Formula, Space group, Case, experiment, Functional, Remark, Calculated direct band gap [eV]
orthorhombic CsErZnTe₃, "Cmcm, no. 63", -, band gap = 2.12 eV (approximate value), optB88-vdW, 4f levels left out, 1.34
gamma-germanium nitride, -, -, -, r2SCAN meta-GGA, -, 2.66
scheelite SrWO4, I41/a, on the r2SCAN structure, -, PBE0, -, 6.85
rock-salt strontium oxide, "Fm3̄m, no. 225", geometry optimized with r2SCAN, "smallest direct gap = 5.79 eV (NaCl structure, 2 K, at X)", QSGW with the vertex, -, 6.63
pyrite FeS2, Pa-3, -, -, HSEsol, -, 2.45
YNiSb, F-43m, on the r2SCAN structure, -, CAM-B3LYP, -, 3.54
Gd(NO3)(OH)2, P21, on the r2SCAN+rVV10 structure, -, HSE06 hybrid DFT, -, 5.60
RbY(TeO3)2, Pnma, on the r2SCAN structure, -, PBEsol-1/2, -, 4.32
tetragonal Tl₄CdI₆, "P4/mnc, no. 128", -, band gap = 2.8 eV, HSE06+D3, -, 2.52
LiGdF4, I41/a, -, -, optB86b-vdW, -, 5.05
ScSI, Pmmn, on the r2SCAN+rVV10 structure, -, an optimally tuned hybrid with spin-orbit coupling, -, 3.57
cubic spinel cadmium indate, -, -, -, HSE06+D3, -, 2.73
pyrope garnet Mg₃Al₂Si₃O₁₂, -, -, "band gap = 8.7 eV (pyrope, 300 K, normal-incidence specular reflectance)", r2SCANh, -, 7.08
c-Zr3N4, I-43d, -, band gap = 1.6 eV (cubic (c-Zr3N4)), r2SCAN+rVV10, -, 0.99
orthorhombic ZrGeTe₄, "Cmc2₁, no. 36", at the r2SCAN+rVV10 geometry, -, PBE0, -, 1.45
orthorhombic Cs₂CdGe₃Se₈, "P2₁2₁2₁, no. 19", -, band gap = 2.49 eV (orthorhombic), DFT (PBEsol), -, 1.45
sodalite-type Ca₄Al₆WO₁₆, "I4̄3m, no. 217", -, -, revPBE, -, 4.14
orthorhombic RbSb, "P2₁2₁2₁, no. 19", at the r2SCAN+rVV10 geometry, band gap = 0.88 eV, G0W0@HSE06, -, 1.56
α-lithium iodate, -, -, -, HSE06 hybrid DFT, -, 5.48
tetragonal thallium monoselenide, -, at the r2SCAN+rVV10 geometry, "smallest direct gap = 0.99 eV (in the basal plane, polarised optical measurement)", B3LYP, -, 1.53
beta-gallium(III) oxide, "C2/m, no. 12", geometry optimized with r2SCAN, "smallest direct gap = 4.9 eV (β, ARPES)", LC-ωPBE, -, 9.76
δ-aluminium oxyhydroxide, "Pmn2₁, no. 31", -, -, r2SCAN0, -, 9.41
Na2CdSnS4, C2, -, -, MS2, -, 2.39
2H-molybdenum diselenide, -, at the r2SCAN+rVV10 geometry, smallest direct gap = 1.6 eV (2H), G0W0@HSE06, -, 1.86